We ran r²SCAN on the (100) surface of tetragonal ordered Mg0.2Zn0.8O (I-4) (10.8 Å slab) and found that its electron affinity is 4.58 eV. Measurements on Mg0.2Zn0.8O (P63mc) find an electron affinity of 3.7 eV (film, UPS and UV-vis Tauc gap). When the (010) surface of monoclinic CsGeBr2Cl (Cm) (16.0 Å slab) is calculated with HSE06@PBE, the electron affinity is 2.99 eV.